{"compound": "Be2SiO4", "space_group": "I-42d", "method": "HSEsol", "theoretical minimum direct energy gap [eV]": 8.18, "crystallographic density Dx [g/cm^3]": 3.28, "decomposition energy ΔEd (compound minus competing phases) [meV/atom]": 74, "lab value": "Be2SiO4 (R-3): band gap 8.5 eV (single crystal, 300 K, estimate from VUV reflection and luminescence excitation spectra); Be2SiO4 (phenakite, R-3): density 2.98 g/cm³ (measured specific gravity)"}
{"compound": "AgInSnSe4", "space_group": "I-4", "method": "r2SCAN+rVV10", "theoretical minimum direct energy gap [eV]": 1.03}